When monoclinic (P3N3Br6)(Br2) (space group Cm) is calculated with r²SCAN+rVV10, the net spin moment is 0.0 μ_B/atom.
When hexagonal CsCdBr3 (space group P63/mmc) is calculated with HSE06 hybrid DFT, the volume per atom is 37 Å^3/atom. In experiments on CsCdBr3 (P63mc), the volume is 34.87 Å³/atom (293 K, diffraction).
We ran r2SCAN meta-GGA on tetragonal TaFe5Al2 (space group I41md) and found that its computed Eg is 0.0 eV.
We ran r²SCAN+rVV10 on tetragonal RbCr2HTe2 (space group P4/mmm) and found that its volume per atom is 23 Å^3/atom.
When orthorhombic Li2Mn4CdP4 (space group Pmm2) (transition: Curie) is calculated with r²SCAN linear response, mean field, the linear-response mean-field estimate of the Curie point is 1169 K.
We ran r²SCAN+D4 on orthorhombic H2S (space group Pbcm) and found that its volume per atom is 14 Å^3/atom. In the lab, H2S (P42) shows a volume of 15.50 Å³/atom (diffraction).
When orthorhombic PbF2 (space group Pnma) is calculated with r2SCAN meta-GGA, the volume per atom is 20 Å^3/atom. Measurements on PbF2 (Fm-3m) find a volume of 17.38 Å³/atom (diffraction).
We ran HSE06 hybrid DFT on tetragonal Pb2Bi2O4Te (space group I41/amd) and found that its computed Eg is 1.4 eV.
We ran r2SCAN meta-GGA on MnFe3Ir3Pd (space group C2/m) and found that its volume per atom is 14 Å^3/atom.
When orthorhombic Y2BiAlO6 (space group Cmc21) is calculated with r2SCAN meta-GGA, the ΔHf is -3.1 eV per atom.
When rhombohedral GdSc3(BO3)4 (space group R32) is calculated with r2SCAN meta-GGA, the volume per atom is 11 Å^3/atom.
We ran r2SCAN meta-GGA on orthorhombic SnTaS3 (space group Pma2) and found that its ΔHf is -0.9 eV per atom.